crystal & symmetry & case & functional & remark & result & observed \\
\hline
TiNbS$_3$Se & P3m1 & - & PBE+D3(BJ) & - & average volume per atom 19.1 Å³/atom & - \\
α-CsCl & Pm-3m & +1.5% biaxial strain in the (111) plane & GW (G₀W₀@PBE) & - & calculated minimum direct band gap 7.818 eV & unstrained CsCl (CsCl type, Pm-3m): band gap 8.3 eV (mostly low-temperature values) \\
Pb$_2$Pd$_3$Al & R-3m & - & DFT (PBE) & - & average volume per atom 19.4 Å³/atom & - \\
CoZnAsBr & R3m & +1.2% biaxial strain in the (0001) plane & PET-MAD-S 1.6 (machine-learned potential) & - & energy relative to the unstrained structure 1.570 meV/atom; mean in-plane stress σ$_∥$ (positive = tensile) 1.001 GPa & - \\
VReS4 & No. 164 & - & DFT-LDA & doubtful: it includes the strain energy of another functional's geometry & formation energy per atom -0.78 eV/atom & - \\
SrBaRhO$_4$ & I4mm & +2.4% biaxial strain in the (001) plane & revPBE & doubtful & magnetization M 0.11 Bohr magnetons per atom & - \\
CdB$_2$HfO$_6$ & R-3 & at 3 GPa & DFT (PBEsol) & - & average volume per atom 10.6 Å³/atom & - \\
CoIrSi$_2$ & P2$_1$ & - & DFT (PBE) & - & volumetric mass density 10.36 g/cm3; mean NN distance 2.374 Å; unit-cell edge length a 4.600 Å; cell parameter along the b axis 4.633 Å; lattice constant c 4.625 Å; lattice parameter β (conventional cell) 90.09 ° & - \\
ε-FeSi & P213 & - & MACE-MPA-0 (machine-learned potential) & - & average volume per atom 10.7 Å³/atom & - \\
Ge$_8$S$_3$Se$_4$Te & Pm & - & rev-vdW-DF2 & - & conduction-band effective mass 0.24 m_0 & - \\
W5Ta & Cmmm & - & DFT (PBE) & - & bulk modulus B$_0$ 286 GPa & - \\
HfTiGe$_2$O$_8$ & Pm & +0.8% uniaxial strain along [010] & DFT (PBEsol) & doubtful & directional harmonic mean hole mass ⟨1/m$_h$*⟩⁻¹ 3.382 m_0 & - \\
MoReS$_4$ & - & two-dimensional crystal, +1.6% biaxial strain in its plane & PW91+SOC & - & workfunction 4.54 eV & - \\
InBN$_2$ & P3m1 & - & DFT (PBE) & doubtful: the cell is unstable against strain in DFT & elastic stiffness constant C$_{11}$ -331.0 GPa; elastic stiffness constant C$_{12}$ 658.0 GPa; elastic stiffness constant C$_{13}$ 99.22 GPa; elastic stiffness constant C$_{33}$ 520.3 GPa; elastic stiffness constant C$_{44}$ 23.08 GPa & - \\
ordered TlCl$_{0.5}$I$_{0.5}$ & - & two-dimensional crystal, +3% biaxial strain in its plane & rSCAN & - & calculated minimum direct band gap 2.719 eV & - \\
In$_2$Al$_3$NP$_4$ & Cm & -2% biaxial strain in the (010) plane & GFN1-xTB (tight binding) & - & average volume per atom 20.7 Å³/atom & - \\
Nb$_3$V$_3$GaGe & R3 & - & PET-OMAD-S (machine-learned potential) & - & average volume per atom 14.9 Å³/atom & - \\
Li$_2$Mn$_3$TaO$_8$ & C2/m & - & PET-OMat-S (machine-learned potential) & without LO-TO splitting & highest phonon wavenumber at q = 0 (without LO–TO splitting) 712 cm-1 & - \\
Al2Cu & P4/mmm & at 9 GPa & DFT (PBEsol) & - & average volume per atom 14.7 Å³/atom & Al2Cu (I4/mcm) at ambient pressure: volume 14.96 Å³/atom (diffraction) \\
RhPtGa$_2$ & P4/mmm & - & MS2 & doubtful: it includes the strain energy of another functional's geometry & formation energy per atom -0.63 eV/atom & - \\
La2Mg17 & R-3m & - & DFT (PBEsol) & - & formation energy per atom -0.07 eV/atom & - \\
NiBi$_2$SiO$_6$ & R3 & - & PBE+U & - & magnetization M 0.20 Bohr magnetons per atom & - \\
ordered Cd$_{0.5}$Zn$_{0.5}$S & Ima2 & - & DFT-LDA & - & formation energy per atom -0.77 eV/atom & - \\
CoNiSi$_4$ & R-3m & +1% biaxial strain in the (0001) plane & DFT (PBEsol) & - & average DOS within approximately ±0.2 eV of the Fermi level 0.184 states/eV per atom; energy relative to the unstrained structure 2.908 meV/atom; mean in-plane stress σ$_∥$ (positive = tensile) 3.586 GPa & - \\